Simulation summary

BSE on r2SCAN run on C1 F1 La1 N2 (space group No. 63) finished: X-ray linear dichroism (XLD) at the carbon K edge = 16.60 Mb, redshift of the first carbon K-edge peak from the conduction band onset by the Bethe-Salpeter equation = 2.1 eV
r2SCAN+U run on MgFeCrO4 (space group P4122), temperature: 300 (remark: without scattering by spins) finished: maximum directional κL at 300 K from the r2SCAN+U phonon Boltzmann transport equation = 35.45 W/(m K), r2SCAN+U BTE mean phonon thermal conductivity at 300 K neglecting phonon-isotope scattering = 34.58 W/(m K), BTE-calculated LTC along the a axis at 300 K using r2SCAN+U = 33.50 W/(m K), b-axis lattice thermal conductivity κl at T = 300 K from Boltzmann transport theory at the r²SCAN+U level = 33.50 W/(m K), κph ∥ c (300 K, BTE, r2SCAN with Hubbard U) = 35.45 W/(m K)
r2SCAN+rVV10 run on Bi1 In1 Se1 (space group No. 62), (3 0 1) facet (remark: perhaps lowered by a distortion) finished: specific surface energy = 0.6 J/m^2
HSEsol run on Si1 Te4 Zn2 (space group No. 82) (remark: without LO-TO splitting) finished: highest optical phonon frequency at Γ = 386 cm^-1
r²SCAN run on Y2Se2S (space group Immm) finished: crystal density = 4.37 g/cm^3, formation energy with respect to competing phases = 29 meV per atom, cohesion energy = 5.49 eV per atom
G₀W₀@r2SCAN, with spin-orbit coupling where it matters, at 300 K run on wurtzite-kesterite Ag2ZnSiS4 finished: G0W0 electron density-of-states effective mass = 0.21 m_e
HSE run on Bi3GaO6 (space group Cmc21) finished: theoretical minimum direct band gap = 4.04 eV, theoretical band gap in the presence of spin-orbit coupling = 3.14 eV, crystal density = 8.34 g/cm^3, formation energy with respect to competing phases = 64 meV per atom
HSE run on Mg2InSbN4 (space group Pmn21) finished: lattice thermal conductivity along the a axis at 300 K from the Boltzmann transport equation with HSE06 = 62.71 W/(m K), lattice thermal conductivity along the b axis at 300 K from the Boltzmann transport equation with HSE06 = 39.02 W/(m K), BTE-predicted c-direction phonon thermal conductivity κph at 300 K in HSE06 = 49.81 W/(m K), κ-weighted median phonon MFP (HSE06, BTE, 300 K) = 301.5 nm, mean lattice contribution to the thermal conductivity at 300 K with all elements monoisotopic (Boltzmann equation, HSE06) = 51.84 W/(m K), Γ_4ph/Γ_total of heat-carrying modes (300 K, BTE, HSE06) = 3.2 %
r2SCAN, with HSE06's ε∞ run on MnGa4O8 (space group C2/m) finished: static εr = 12
G0W0 with the Wannier-Mott model (from r2SCAN) run on Ga1 N1 (remark: with the binding by the Wannier-Mott model) finished: theoretical Eg^opt (G0W0+BSE) = 3.44 eV; vs expt.: band gap 3.34 eV
HSE run on Na2Sn3O7 (space group Pnma) finished: theoretical minimum direct band gap = 3.67 eV
GGA-PBEsol run on Ba1 Bi2 Rh1 (space group No. 63) finished: lowest zone-center optical phonon frequency = 25 cm^-1, highest zone-centre vibrational wavenumber excluding the longitudinal-optical (LO) shift = 182 cm^-1, root mean square phonon frequency ω_rms = 101.6 cm^-1